Task: estimate the GGA-PBE result for DyIr2Si [I41/amd].
Answer: atomic volume 18.0 Å³ per atom

Task: estimate the r²SCAN result for BaIn2Se4 [P4/nbm].
Answer: atomic volume 32.0 Å³ per atom

Task: estimate the r²SCAN+rVV10 result for Ta2BAs2 [P-3m1].
Answer: atomic volume 17.2 Å³ per atom

Q: What does r²SCAN+U give for rock-salt CoO?
A: The atomic volume is 9.7 Å³ per atom.
As measured, CoO (Fm-3m) has a volume of 9.71 Å³/atom (diffraction).

Q: What does r²SCAN give for zinc-blende AlAs?
A: The atomic volume is 22.9 Å³ per atom.
Experimentally, it has a volume of 22.67 Å³/atom (diffraction).

Q: What does r²SCAN+U give for CsTlNiF6 [F-43m]?
A: The atomic volume is 16.8 Å³ per atom.

Q: What does rev-vdW-DF2 give for Ca(OH)Br [P3m1]?
A: The atomic volume is 17.3 Å³ per atom.

Q: What does r²SCAN+rVV10 give for Na2NpF6 [P321]?
A: The atomic volume is 12.2 Å³ per atom.

Task: estimate the r²SCAN+rVV10 result for CuHgSbTeSe2 [Cmc21].
Answer: atomic volume 27.1 Å³ per atom

Q: What does r²SCAN give for NbV2O6 [P42/mnm]?
A: The atomic volume is 10.5 Å³ per atom.

Task: estimate the r²SCAN result for Na2PtO2 [Immm].
Answer: atomic volume 13.5 Å³ per atom
Measurements on Na2PtO2 (Immm) find a volume of 13.71 Å³/atom (diffraction).

Q: What does r²SCAN+rVV10 give for ThNBr [P63/mmc] (spin-paired calculation)?
A: The atomic volume is 22.1 Å³ per atom.

Q: What does r²SCAN give for Fe4BeSi5 [C2/m]?
A: The atomic volume is 10.1 Å³ per atom.

Q: What does GGA-PBE give for Lu3InO [Pm-3m]?
A: The atomic volume is 20.4 Å³ per atom.

Task: estimate the r²SCAN+rVV10 result for BiPt2TeBr2 [Pmmm].
Answer: atomic volume 27.6 Å³ per atom

Task: estimate the GGA-PBE result for PbFCl-type DyOCl.
Answer: atomic volume 17.2 Å³ per atom